We ran r2SCAN+U on K2CuP2O7 (No. 113) and found that its theoretical energy band gap is 2.3 eV. When monoclinic K2TeBr6 (No. 14) is calculated with r2SCAN+rVV10, the theoretical energy band gap is 2.3 eV. Experiment gives it an optical gap of 2.17 eV (optical). We ran DFT (r2SCAN) on KLi3Cu4F12 (No. 12) and found that its hole effective mass at 6° from the normal to the bc plane is 2.5 m_e, its hole effective mass along the b axis is 5.1 m_e and its valence-band hole effective mass at an angle of 6° to c is 6.3 m_e. When Ti2AsSe6 (No. 12) is calculated with r2SCAN+rVV10, the average interband dielectric loss factor ε″ over the 800–2500 nm band is 16. We ran hybrid DFT (HSE06) on NiPd3O6 (Cmmm) and found that its theoretical energy band gap is 1.0 eV. We ran r2SCAN+U shifted to the HSE06 gap on K4NiF6 (No. 167) and found that its n(E ⊥ c) at 589 nm is 1.44 and its refractive index at 589 nm for light polarized along c is 1.45. When Sr2Bi2O2S3 (No. 12) is calculated with r2SCAN shifted to the HSE06 gap with spin–orbit coupling, the refractive index at 589 nm at 3° to the c axis is 2.37, the RI at 589 nm (almost normal to the bc plane) is 3.65 and the n_b(589 nm) is 3.86. We ran DFT (r2SCAN) on TaNbPt2 (No. 65) and found that its hyperbolic bandwidth is 0.00 eV and its average interband dielectric loss factor ε″ over the 800–2500 nm band is 28. When 2H-LaBr2 is calculated with hybrid DFT (HSE06), the theoretical energy band gap is 1.2 eV. When Mn2As (No. 6) is calculated with DFT (r2SCAN), the shear modulus G is 41.5 GPa, the E is 105 GPa, the negative ratio of transverse to axial strain is 0.27, the volumetric mass density is 6.68 g/cm^3, the hydrostatic bulk modulus is 74.8 GPa and the universal anisotropy is 0.14. We ran r2SCAN with spin–orbit coupling on VO(PO4) (No. 12) and found that its valence-band spin-splitting energy is 0.00 meV, its k-linear spin-splitting coefficient of the valence band is 0.00 eV Å, its conduction-band spin splitting is 0.00 meV and its linear spin-splitting coefficient of the conduction band is 0.00 eV Å. When C12H10ClN3O4 (No. 2) is calculated with r2SCAN+rVV10 shifted to the HSE06 gap, the refractive index n (λ → ∞) is 1.84, the high-frequency dielectric constant is 3.39, the index of refraction n for 589 nm light is 1.91, the birefringence in the long-wavelength limit is 0.359, the birefringence (λ = 589 nm) is 0.415 and the Abbe number V_d is 15. We ran r2SCAN+rVV10 on Ba2NiSb2 (No. 12) and found that its ΔE_f is -0.9 eV/atom. We ran DFT (r2SCAN) on In2Sn (No. 139) and found that its 5s-projected electron count per In site in the occupied bands is 1.4, its occupied In 5s band center relative to the Fermi level is -4.45 eV, its 5p-projected electron count per In site in the occupied bands is 1.7, its occupied In 5p band center relative to the Fermi level is -3.76 eV, its 5s-projected electron count per Sn site in the occupied bands is 1.6 and its occupied Sn 5s band center relative to the Fermi level is -6.46 eV. We ran DFT (r2SCAN) on Y4MnSn8 (No. 25) and found that its principal component of the electric field gradient at the manganese site is 0.98 ×10²¹ V/m², its EFG asymmetry parameter η at the Mn site is 0.59, its Mn NQCC (absolute value) is 7.84 MHz and its maximum manganese nuclear quadrupole resonance (NQR) frequency is 2.22 MHz. When NaBrF6 (No. 148) is calculated with DFT (r2SCAN), the hull distance is 0.0 meV per atom, the E_coh per atom is 2.46 eV/atom and the volumetric mass density is 3.11 g/cm^3. We ran DFT (r2SCAN) on Hf4Mn3Cu (No. 47) and found that its volume is 17 Å³ per atom. We ran r2SCAN+rVV10 on LiInBr2 (No. 62) and found that its volume is 27 Å³ per atom. We ran DFT (r2SCAN) on Nb2RuPdSn2 (No. 122) and found that its band-gap shift per unit pressure is 1.9 meV/GPa, its theoretical dE_g/d ln V is -0.30 eV, its theoretical dE_g^dir/d ln V is 0.18 eV and its hydrostatic bulk modulus is 161 GPa. When BaAgIn2Ga (No. 107) is calculated with DFT (r2SCAN), the nearest-neighbour Ag–Ga distance is 2.64 angstrom, the nearest-neighbour Ag–In distance is 2.87 angstrom and the nearest-neighbour Ba–Ga distance is 3.53 angstrom. We ran r2SCAN+rVV10 on Cs3Ce2YS6 (No. 12) and found that its VB1–VB2 splitting in the spin channel of the VBM is 0.00 eV and its energy separation between the spin-up and spin-down valence-band maxima is 2.03 eV. When NiRhGa2 (No. 123) is calculated with DFT (r2SCAN), the nearest-neighbour Ni–Ga distance is 2.51 angstrom and the nearest-neighbour Rh–Ga distance is 2.60 angstrom. When CaYMg2Au4 (No. 123) is calculated with DFT (r2SCAN), the Ca-3d N(E_F) per eV per Ca atom is 0.60, the Y-4d N(E_F) per eV per Y atom is 1.18 and the Au-5d N(E_F) per eV per Au atom is 0.063. When orthorhombic Bi4Ti3O12 (No. 41) is calculated with DFT (r2SCAN), the volume is 13 Å³ per atom. As measured, Bi4Ti3O12 (Fmmm) has a volume of 12.97 Å³/atom (diffraction).